Within r2SCAN+rVV10, As2Ba2Ca2O [I4/mmm] is found to have a hole conductivity effective mass (directional harmonic mean) of 0.294 m_e.
Within LDA, Ag2AlGaSe4 [I-4] is found to have a hole conductivity effective mass (directional harmonic mean) of 0.255 m_e.
AgSbS2 [Pnma] was studied in PBEsol, where its hole conductivity effective mass (directional harmonic mean) equals 1.669 m_e.
Within HLE16, Ba6Bi2K3O3Sb [C2/m] is found to have a hole conductivity effective mass (directional harmonic mean) of 0.384 m_e.
Within WC, F2Ge2O [P42/nmc] is found to have a hole conductivity effective mass (directional harmonic mean) of 0.859 m_e.
Mg4ZnSeTe4 [Cm] (+1.5% biaxial strain in the (001) plane) was studied in PBEsol (remark: doubtful), where its hole conductivity effective mass (directional harmonic mean) equals 0.378 m_e.
Br2H6SSe [R3m] (-1% biaxial strain parallel to (0001)) was studied in r2SCAN+D3(BJ) (remark: doubtful: it relaxed to a cell whose proportions differ from the given one's by over 8%), where its hole conductivity effective mass (directional harmonic mean) equals 0.773 m_e, its E_strain equals 0.337 meV atom⁻¹ and its mean in-plane stress σ_∥ (positive = tensile) equals -0.343 GPa.
FOSc [Pmmn] was studied in vdW-DF-cx (remark: doubtful), where its hole conductivity effective mass (directional harmonic mean) equals 1.354 m_e.
Within PBEsol, Al2Be8CoIr [P-4m2] is found to have a hole conductivity effective mass (directional harmonic mean) of 0.317 m_e and a median energy of optical excitations of 2.813 eV.
BeCdZnSe3 [Imm2] was studied in PBEsol, where its hole conductivity effective mass (directional harmonic mean) equals 0.264 m_e, its VRH shear modulus G equals 26.20 GPa, its VRH Young's modulus equals 69.19 GPa, its VRH Poisson's ratio equals 0.320 and its v_L (polycrystal) equals 4.333 km s⁻¹.
Within rev-vdW-DF2, Mo2SeTe7W2 [P3m1] ([1-100] axis strained by +2%, remaining dimensions unchanged) is found to have a hole conductivity effective mass (directional harmonic mean) of 1.381 m_e, an E_strain of 3.874 meV atom⁻¹ and a uniaxial stress (tension positive) of 2.536 GPa.
Within r²SCAN, 87R-SiC [R3m] (+1.6% biaxial strain in the (0001) plane) (remark: doubtful: the result may have an error that comes from the set-up or the analysis) is found to have a hole conductivity effective mass (directional harmonic mean) of 0.574 m_e. When unstrained SiC (α, P63mc) is measured, the hole mass is 1 m_e (weighted average).
kyanite (Al2O5Si) (uniaxial [100] strain of -0.8%) was studied in PBEsol, where its hole conductivity effective mass (directional harmonic mean) equals 2.428 m_e, its E_strain equals 0.685 meV atom⁻¹ and its uniaxial stress (tension positive) equals -2.646 GPa.
BiO6Pb2Ta [Pmm2] was studied in SCAN+rVV10 (remark: doubtful), where its hole conductivity effective mass (directional harmonic mean) equals 1.493 m_e.
Within r2SCAN+D3(BJ), C10H4F2O2Te [Pnma] is found to have a hole conductivity effective mass (directional harmonic mean) of 3.928 m_e.
Cd3MgTe4 [P-43m] was studied in PBEsol, where its hole conductivity effective mass (directional harmonic mean) equals 0.211 m_e, its VRH shear modulus G equals 13.20 GPa, its VRH Young's modulus equals 35.65 GPa, its elastic constant C11 equals 50.37 GPa and its elastic constant C12 equals 34.42 GPa.
Within TPSS, CdGeSe4Zn [I-4] (-3% biaxial strain parallel to (001)) (remark: doubtful) is found to have a hole conductivity effective mass (directional harmonic mean) of 0.762 m_e.
Cs4KCuO2S [P4/mmm] was studied in r²SCAN (remark: doubtful), where its hole conductivity effective mass (directional harmonic mean) equals 2.215 m_e.
Within r²SCAN, HgMgSe2 [R3m] is found to have a hole conductivity effective mass (directional harmonic mean) of 0.200 m_e.
Bi2O2Se [I4/mmm] (shear strain of +2.25% between the [001] and [100] directions) was studied in HSE06 (remark: doubtful), where its hole conductivity effective mass (directional harmonic mean) equals 0.461 m_e. As measured, unstrained Bi2O2Se (I4/mmm) has a hole mass of 0.3 m_e (single crystal, transverse, ARPES).
Within LDA, GaSCl [Amm2] (+1.5% biaxial strain in the (001) plane) is found to have a hole conductivity effective mass (directional harmonic mean) of 2.334 m_e.
Within r2SCAN+D3(BJ), C5H4As2O3Se2 [P-1] (at 2 GPa) (remark: doubtful) is found to have a hole conductivity effective mass (directional harmonic mean) of 1.678 m_e.
Al5As2GaP4 [Cm] (+2% biaxial strain parallel to (001)) was studied in r2SCAN+rVV10, where its hole conductivity effective mass (directional harmonic mean) equals 0.373 m_e.
Within rev-vdW-DF2, beta-PbO [Pbcm] (at 1 GPa) is found to have a hole conductivity effective mass (directional harmonic mean) of 1.946 m_e.